Calculations on epsilon-FeSi-type nickel monosilicide (+1.2% uniaxial strain parallel to [111]) with DFT (LDA) yield an atomic volume of 11 Å3/atom. Experimentally, unstrained NiSi (Pnma) has a volume of 12.09 Å³/atom (diffraction).
With DFT-PBEsol, we obtain for Al3N2P [Imm2] (+0.8% biaxial strain in the (001) plane) an atomic volume of 13 Å3/atom.
Calculations on Pt8NiPd [P4/m] (-1.6% (001) biaxial strain) with EAM (force field) yield an atomic volume of 14 Å3/atom.
With DFT (r2SCAN), we obtain for isokite (CaMgPO4F) an atomic volume of 11 Å3/atom.
Calculations on Au2ZnGeS4 [I-42m] with hybrid DFT (HSE06) yield an atomic volume of 21 Å3/atom.
With r2SCAN+rVV10, we obtain for Pb2Bi2STe4 [R3m] an atomic volume of 34 Å3/atom.
With MACE-MPA-0 (machine-learned potential), we obtain for KLaSTe [R3m] an atomic volume of 34 Å3/atom.
Calculations on Sr4Al6O12Te [I-43m] with DFT (r2SCAN) yield an atomic volume of 18 Å3/atom.
With EAM (force field), we obtain for hexagonal close-packed aluminum an atomic volume of 17 Å3/atom. When Al (Fm-3m) is measured, the volume is 16.41 Å³/atom (diffraction).
With PET-OMAD-S (machine-learned potential), we obtain for Lu3ScZn2In2 [I4mm] an atomic volume of 22 Å3/atom.
Calculations on CaRh2TlPb [I4mm] (pressurized to 5 GPa) with HSE12s yield an atomic volume of 22 Å3/atom.
With optPBE-vdW, we obtain for molybdenum diarsenide [C2/m] an atomic volume of 18 Å3/atom. Measurements on MoAs2 (C2) find a volume of 16.77 Å³/atom (diffraction).